Calculated properties

formula	space group	case	method	remark	result	observed
BN	P-6m2	sheet, 1 layer	r²SCAN+rVV10	-	CBM depth below vacuum 0.9 eV	BN (cubic, F-43m): electron affinity = -0.3 eV
ordered In$_{0.4}$Ga$_{0.4}$Al$_{0.2}$P	#8	-	r2SCAN meta-GGA	doubtful: it includes the strain energy of another functional's geometry	E$_{f}$ -0.5 eV per atom	-
ordered AlP$_{0.6}$As$_{0.4}$	-	film, in (100) orientation,, parent-cubic {110} orientation, with a thickness of about 8 Å	r²SCAN+D4	-	CBM depth below vacuum 4.2 eV	-
IrCu2Al3	C2/m	Cd substituting for Al (14-fold site), 1 in 12	DFT-LDA	-	N(E) within ~0.4 eV of E$_{F}$ 0.239 states/eV per atom	-
SnSi3	R3m	(11-20) surface, 6.0 Å film, hydrogen-capped	DFT (PBEsol)	-	E$_{vac}$ − E$_{VBM}$ 4.8 eV	-
InGaN2	P3m1	neutral Ga vacancy (site 2 of 2), 32-atom cell	DFT (PBE)	-	total magnetization of the cell 2.989 μ_B; maximum local spin moment 0.457 μ_B	-
Bi4S3Te3	Cm	(010) surface, 6.3 Å film	RPBE+D3	doubtful: the cell's symmetry or starting geometry may have kept it from a lower structure	CBM depth below vacuum 4.1 eV	-
InGaZnO4	R3m	(11-20) surface, 5.0 Å film	TPSS	doubtful: it includes the strain energy of another functional's geometry	γ$_{surf}$ 1.1 J/m2	-
KLaSiCO$_{6}$	#31	-	SevenNet-0 (machine-learned potential)	-	V/N 16 Å³/atom	-
(10$\bar{1}$0) wurtzite AlP surface	#186	slab thickness = 16.7 Å	HSE06@PBE	-	CBM depth below vacuum 3.6 eV	-
AuSn$_{4}$	-	film, in (001) orientation,, t ≈ 10 Å, outermost Sn atoms replaced with Sb	DFT (PBEsol)	-	mean nearest-neighbour distance 2.789 Å; vertical distance between the top and bottom atoms 8.584 Å; distance from a substituted site to the nearest host atom in the film 2.714 Å	-
MgZnO2	C2/m	-	RPBE	-	theoretical minimum direct band gap 2.698 eV	MgZnO2 (alloy, P63mc): band gap = 4.5 eV (film)
(100) TiAu$_{2}$ surface	#139	slab thickness = 3.4 Å	DFT (PBEsol)	-	N(E) within ~0.2 eV of E$_{F}$ 1.018 states/eV per atom; maximum local spin moment 0.000 μ_B	-
GaAlN2	P3m1	(11-20) surface, 4.8 Å film	r²SCAN+rVV10	doubtful: it includes the strain energy of another functional's geometry	γ$_{surf}$ 2.5 J/m2	-
In$_{2}$NAs	#156	-	DFT (PBE)	-	N(E) within ~0.2 eV of E$_{F}$ 0.199 states/eV per atom	-
CdZnSiS$_{4}$	#74	-	HSE03	-	theoretical band gap E$_{g}$ 1.3 eV	-
pyrite-type SiP$_{2}$	-	neutral vacant Si site, 24-atom supercell	r2SCAN meta-GGA	-	N(E) within ~0.4 eV of E$_{F}$ 0.289 states/eV per atom	-
Ca4AlBi	P4mm	substitutional strontium impurity at the calcium site (5-fold site), 1/16 substitution	DFT (PBE)	-	ΔE$_{sub}$ -0.2 eV	-
Au$_{3}$AgIn	#156	Cd-for-In substitution, 1 of 6 replaced	DFT (PBE)	-	unit cell dimension a 4.606 Å; cell length c 5.719 Å; average distance from the dopant site to its 11 nearest neighbors 3.091 Å; volume change per atom -0.192 %	-
Lu4Al3GaO12	R3	-	HSE06 hybrid DFT	doubtful: it includes the strain energy of another functional's geometry	mixing energy relative to LuAlO$_{3}$ and LuGaO$_{3}$ in the R32 structure -0.135 meV per atom	-
Ir2P	Fm-3m	(111) surface, 6.5 Å film	RPBE	-	work function Φ 4.2 eV	-
Zn3SSeTe(010) surface	Cm	4.1 Å slab	DFT (PBE)	-	E$_{vac}$ − E$_{VBM}$ 5.8 eV	-
TiAgZn$_{3}$P$_{4}$	#215	C-for-P substitution, 1 of 16 replaced	r2SCAN meta-GGA	-	unit cell dimension a 5.578 Å; average distance from the dopant site to its 5 nearest neighbors 2.097 Å; volume change per atom -2.496 %	-
(001) AgReO$_{4}$ surface	#88	slab thickness = 8.7 Å	r2SCAN meta-GGA	-	γ$_{surf}$ 0.3 J/m2	-
ZrSn3Se8	P-3m1	sheet, 2 layers	PBE+D3(BJ)	-	theoretical band gap E$_{g}$ 0.3 eV	-
ordered In$_{0.6}$Ga$_{0.4}$P$_{0.4}$As$_{0.6}$	#160	-	r2SCAN meta-GGA	-	harmonic average of the effective mass of holes over crystal directions 0.123 m_e	-
TiO$_{2}$	#154	-	SevenNet-l3i5 (machine-learned potential)	-	V/N 20 Å³/atom	TiO2 (P42/mnm): volume = 10.41 Å³/atom (diffraction)
ordered Sn$_{0.75}$Si$_{0.25}$S$_{2}$	#12	two-dimensional crystal, number of layers: 1	PBE+D3(BJ)	-	mean nearest-neighbour distance 2.443 Å; vertical distance between the top and bottom atoms 3.000 Å; unit cell dimension a 6.171 Å; unit-cell parameter b 7.145 Å	-
zircon-type LuVO4	I41/amd	(110) surface, 7.5 Å film	r²SCAN+rVV10	-	E$_{vac}$ − E$_{VBM}$ 7.9 eV	-
Li$_{2}$H$_{4}$O$_{2}$BrCl	#11	-	DFT (PBEsol)	-	bulk elastic modulus 28 GPa	-
PbBr2	P-3m1	sheet, 1 layer	MACE-MPA-0 (machine-learned potential)	doubtful: it includes the strain energy of another functional's geometry	E$_{f}$ -1.1 eV per atom	-
1T-HfSe$_{2}$	#164	Zr-for-Hf substitution, 1 of 9 replaced	HSE06@PBE	-	theoretical largest spacing between adjacent energy levels near the Fermi level 1.014 eV; theoretical occupied-unoccupied gap 1.014 eV	HfSe2 (P-3m1): band gap = 1.13 eV (n-type)